SnGe4Si (space group P3m1) | r2SCAN | calculated E_gap 0.00 eV
Zr2Ti2CrN5 (space group Cm), 120-degree spiral spin configuration | PBEsol | calculated E_gap 0.00 eV
Ta6NiPt (space group Pm-3) | HISS+SOC | calculated E_gap 0.00 eV
In2STe2 (space group R-3m) | HSE06 | calculated E_gap 0.00 eV
W3Se2Te4 (space group P-6m2) | LDA | calculated E_gap 0.45 eV
MnBeSe2 (space group P-4m2), up-up-down magnetic order | PBEsol+SOC | calculated E_gap 0.85 eV
Ru5Mo3 (space group P4/mmm) | PBEsol | calculated E_gap 0.00 eV
LiF2H (space group R-3m), (11-20)-plane biaxial strain: +1.5% | HSEsol | calculated E_gap 10.29 eV
InAuSb (space group F-43m) | HSE12s | calculated E_gap 0.00 eV
KGdSSe (space group R3m) | HSE06 | calculated E_gap 2.61 eV
KLuTe2 (space group R-3m), fixed KGdTe2 cell | PBEsol | calculated E_gap 1.37 eV
AuRuNiSi3 (space group Pm) | HSE06 | calculated E_gap 0.00 eV
lutetium pyrosilicate (space group C2/m) | LDA | calculated E_gap 4.51 eV; vs lab value: optical gap 7.15 eV (10 K, exciton peak in synchrotron VUV luminescence excitation)
C2MgN2Se2 (space group P21/c), at 4.5 GPa | r2SCAN+D3(BJ) | calculated E_gap 3.02 eV
GeSi10C5 (space group P3m1), at 4 GPa | HSE06 | calculated E_gap 0.00 eV
ScSiS3 (space group R-3) | CAM-B3LYP | calculated E_gap 4.98 eV
Cs3AgGe4 (space group Pmmn) | LDA | calculated E_gap 0.91 eV
Co4Ni3Ga (space group I4/mmm), (001) plane strained biaxially by +1%, remaining dimensions unchanged | r2SCAN | calculated E_gap 0.00 eV
AgNi2Sn4 (space group R-3m) | HSE06 | calculated E_gap 0.00 eV
In2Ga3AlAs6 (space group C222), (001)-plane biaxial strain: +1.5% | PBEsol (remark: doubtful: the gap is so narrow that the bands may be crossed or inverted) | calculated E_gap 0.10 eV
B7N5P2 (space group I-4m2) | HSE06 | calculated E_gap 1.60 eV
Si5Se6 (space group C2/m) | BLYP | calculated E_gap 0.00 eV
W2Fe6SiGe3 (space group I4mm), (001)-plane biaxial strain: -2.4% | MVS | calculated E_gap 0.00 eV
W3Si2 (space group P4/mbm) | HISS+SOC | calculated E_gap 0.00 eV